First-principles data

[r²SCAN] orthorhombic Cr₆V₅Ti (Immm): magnetic moment = 0.45 μB per atom
[r²SCAN] MgAgGa3 (P21/m): interband ε2 (0.5 eV) = 140, interband ε2 (0.75 eV) = 97, interband ε2 (1 eV) = 65, interband ε2 (1.25 eV) = 48, interband ε2 (1.5 eV) = 40, interband ε2 (2 eV) = 29
[r²SCAN] monoclinic PtNi (P2/m): formation energy = -0.10 eV per atom; vs experimental value: PtNi (P4/mmm): formation enthalpy -19 kJ/mol (298 K, calorimetry)
[r²SCAN] tetragonal Ir₂RuCo (P4/mmm): site moments (Co) = 1.98 μB, site moments (Ru) = -0.30 μB, site moments (Ir) = 0.27 μB